DFT results

compound; space group; system; theory; remark; smallest vertical quasi-particle gap at the G₀W₀ level with an r²SCAN reference [eV]; lowest direct bandgap relative to the fundamental bandgap (one-shot GW from r2SCAN) [eV]; experiment
NaNdO2; I41/amd, tetragonal; start: r²SCAN; G₀W₀@r²SCAN; 4f levels left out; 5.65; 0.04; -
In2GeTe; I-42d; start: r²SCAN; G₀W₀@r²SCAN; -; 0.44; 0.00; -
Sr2TmBiO6; P21/c; start: r²SCAN; G₀W₀@r²SCAN; 4f levels left out; 4.77; 0.17; -
Rb2Cd(CO3)2; R-3m; start: r²SCAN; G₀W₀@r²SCAN; -; 6.03; 0.00; -
Cd3Ti2O7; Cmc21, orthorhombic; start: r²SCAN; G₀W₀@r²SCAN; -; 3.63; 0.00; -
half-Heusler TiPtGe; F-43m; start: r²SCAN; G₀W₀@r²SCAN; -; 2.14; 0.92; -
KAlSb4; Pnma, orthorhombic; start: r²SCAN; G₀W₀@r²SCAN; -; 0.88; 0.00; -
calcium magnesium nitride (CaMg2N2); P-3m1, trigonal; start: r²SCAN; G₀W₀@r²SCAN; -; 3.77; 0.00; band gap = 3.2 eV (trigonal P-3m1, powder, 300 K, diffuse reflectance)
calcium polonide (CaPo); Fm-3m, cubic; start: r²SCAN; G₀W₀@r²SCAN; -; 3.14; 0.28; -
germanium diselenide (GeSe2); I-42d, tetragonal; start: r²SCAN; G₀W₀@r²SCAN; -; 3.07; 0.11; GeSe2 (P21/c): band gap = 2.74 eV (at an unstated temperature)
Ga2GeTe; I-42d, tetragonal; start: r²SCAN; G₀W₀@r²SCAN; -; 1.06; 0.00; -
NaInGe2O6 pyroxene; -; start: r²SCAN; G₀W₀@r²SCAN; -; 5.58; 0.25; -
Cd3Nb6O11; P-3m1, trigonal; start: r²SCAN; G₀W₀@r²SCAN; -; 1.41; 0.39; -
CsTlO2; P63/mmc; -; G₀W₀@r²SCAN; -; 2.27; 0.11; -
Ca6ZrO8; Fm-3m, cubic; start: r²SCAN; G₀W₀@r²SCAN; -; 6.88; 0.00; -
MgTe2O5; Pbcn, orthorhombic; start: r²SCAN; G₀W₀@r²SCAN; -; 4.14; 0.00; -